{"compound": "rhombohedral Al2NP", "space_group": "R3m", "system": "(11-20) surface, film 8.6 angstroms in thickness", "method": "HSE06 hybrid DFT", "calculated band gap [eV]": 1.4}
{"compound": "rhombohedral AlBi2MnO6", "space_group": "R3", "method": "HSEsol", "calculated band gap [eV]": 0.0}
{"compound": "hexagonal N2TiZr", "space_group": "P-6m2", "system": "(11-20) surface, film 7.6 angstroms in thickness", "method": "DFT (PBEsol)", "density of states within about 0.2 eV of the Fermi level [states/eV per atom]": 0.560}
{"compound": "HfTi5N6", "space_group": "C2/m", "system": "(100) surface, 9.0 Å film", "method": "r2SCAN meta-GGA", "density of states within about 0.2 eV of the Fermi level [states/eV per atom]": 0.327}
{"compound": "trigonal Al2BGa3N6", "space_group": "P3m1", "method": "DFT (PBEsol)", "longitudinal speed of sound in a polycrystal [km/s]": 8.805, "transverse speed of sound in a polycrystal [km/s]": 5.083, "elastic Debye temperature [K]": 779.6}
{"compound": "MoSnS4", "space_group": "P-6m2", "system": "Bi substituting for Sn, 1 in 4", "method": "DFT-LDA", "substitution energy [eV]": 1.4}
{"compound": "Al5GaN6", "space_group": "P31m", "system": "(10-10) surface, 14.1 Å film", "method": "PW91", "ionization potential [eV]": 5.9}
{"compound": "wurtzite gallium(III) arsenide", "space_group": "P63mc", "system": "(10-10) surface, film 13.8 angstroms in thickness", "method": "DFT (PBE)", "remark": "doubtful: it includes the strain energy of another functional's geometry", "surface energy [J/m²]": 0.5, "experiment": "GaAs (F-43m): surface energy 0.87 J/m² ((110) face, fracture energy, fracture experiments)"}
{"compound": "rhombohedral caesium oxide", "space_group": "R-3m", "system": "(11-20) surface, film 10.7 angstroms in thickness", "method": "r2SCAN meta-GGA", "ionization potential [eV]": 2.0}
{"compound": "germanium phosphide", "system": "neutral vacant Ge site (site 2 of 3) in a sheet, 36 atoms per supercell", "method": "DFT (PBEsol)", "remark": "doubtful", "work function [eV]": 5.3}
{"compound": "trigonal Ge2SeSnTe2", "space_group": "P3m1", "method": "DFT (PBE)", "remark": "doubtful: it includes the strain energy of another functional's geometry", "energy of formation [eV per atom]": -0.2}
{"compound": "orthorhombic GaInPSb", "space_group": "Pmm2", "method": "DFT (PBEsol)", "volume [Å³ per atom]": 27}
{"compound": "rhombohedral PbSeSnTe", "space_group": "R3m", "system": "(11-20) surface, film 6.6 angstroms in thickness", "method": "HSE06@PBE", "calculated band gap [eV]": 0.7}
{"compound": "orthorhombic GeSSeSn", "space_group": "Pmc21", "method": "DFT-LDA", "calculated band gap [eV]": 0.4}
{"compound": "tetragonal AsIn4P2Sb", "space_group": "P-42m", "method": "DFT (PBE)", "remark": "doubtful", "shear modulus (Hill average) [GPa]": 21.54, "Young's modulus (Hill average) [GPa]": 56.40, "Poisson's ratio (Hill average)": 0.309, "Vickers hardness (empirical estimate) [GPa]": 3.253, "longitudinal speed of sound in a polycrystal [km/s]": 3.935, "transverse speed of sound in a polycrystal [km/s]": 2.069}
{"compound": "monoclinic Cd3HgS2Se2", "space_group": "Cm", "system": "(010) surface, film 10.8 angstroms in thickness", "method": "PBE+D3", "electron affinity [eV]": 4.5}
{"compound": "trigonal MnNiTe2", "space_group": "P-3m1", "system": "(10-10) surface, film 10.5 angstroms in thickness", "method": "WC", "work function [eV]": 4.7}
{"compound": "rock-salt chromium mononitride", "space_group": "Fm-3m", "method": "DFT (PBEsol)", "remark": "not the ground state", "density of states within about 0.4 eV of the Fermi level [states/eV per atom]": 1.003, "spin polarisation near the Fermi level [%]": 50.32, "largest spin moment on one atom [μB]": 1.915, "experiment": "ordered moment 2.4 μB (for Cr, in the orthorhombic phase below the Néel point, by neutron diffraction)"}
{"compound": "monoclinic SSe3SnTi", "space_group": "Pm", "system": "nanosheet, 3L", "method": "DFT-LDA", "density of states within about 0.2 eV of the Fermi level [states/eV per atom]": 0.232}
{"compound": "monoclinic S2Se4Sn3", "space_group": "C2/m", "system": "nanosheet, 1 ML", "method": "SevenNet-0+D3(BJ) (machine-learned potential)", "cleavage energy [J/m²]": 0.3}
{"compound": "monoclinic Ga2SSe", "space_group": "Cm", "method": "PBE0@PBE", "calculated smallest direct gap [eV]": 2.586}
{"compound": "PtSn4", "space_group": "Ccce", "method": "r2SCAN meta-GGA", "energy of formation [eV per atom]": -0.2}
{"compound": "SnGe2N4", "space_group": "P21/m", "method": "PET-MAD-S 1.6+D3(BJ) (machine-learned potential)", "longitudinal speed of sound in a polycrystal [km/s]": 6.564, "transverse speed of sound in a polycrystal [km/s]": 3.193, "elastic Debye temperature [K]": 447.1}
{"compound": "Co4SiGe3", "space_group": "R3", "system": "Sb substituting for Si, 1 in 4", "method": "PW91", "remark": "doubtful: it includes the strain energy of another functional's geometry", "substitution energy [eV]": 1.8}
{"compound": "triclinic Mo2NbS8W", "space_group": "P1", "system": "neutral vacant S site (site 6 of 8), 24 atoms per supercell", "method": "PBE+D3(BJ)", "remark": "doubtful: it relaxed to a cell whose proportions differ from the given one's by over 8%", "density of states within about 0.4 eV of the Fermi level [states/eV per atom]": 0.243}
{"compound": "orthorhombic MoSi6W2", "space_group": "C222", "system": "(001) surface, film 6.6 angstroms in thickness", "method": "r2SCAN meta-GGA", "surface energy [J/m²]": 2.2}
{"compound": "magnesia", "method": "DFT (PBEsol)", "volume [Å³ per atom]": 9, "experiment": "volume 9.35 Å³/atom (300 K, diffraction)"}
{"compound": "BiSbSTe2", "space_group": "C2/m", "system": "sheet, 1 layer", "method": "PBE+D3(BJ)", "ionization potential [eV]": 5.1}
{"compound": "TaVO5", "space_group": "P21/m", "system": "(010) surface, 9.4 Å film", "method": "DFT (PBE)", "mean distance to the nearest neighbour [Å]": 1.790, "distance between the film's outermost nuclei [Å]": 8.580, "shortest distance between two atoms [Å]": 1.595}
{"compound": "aluminum arsenide", "system": "(110) surface, film 8.1 angstroms in thickness", "method": "BLYP", "electron affinity [eV]": 3.8, "experiment": "AlAs (F-43m): electron affinity 3.5 eV (approximate value)"}
{"compound": "orthorhombic CoMnP", "space_group": "Pnma", "system": "(010) surface, film 6.8 angstroms in thickness", "method": "DFT (PBEsol)", "net moment [μB per atom]": 1.0}
{"compound": "monoclinic AsGaIn3N3", "space_group": "Pm", "method": "DFT (PBEsol)", "density [g/cm³]": 6.532, "mean distance to the nearest neighbour [Å]": 2.143, "lattice constant a [Å]": 8.612, "lattice constant b [Å]": 3.533, "lattice constant c [Å]": 8.914, "β of the conventional cell [°]": 95.45}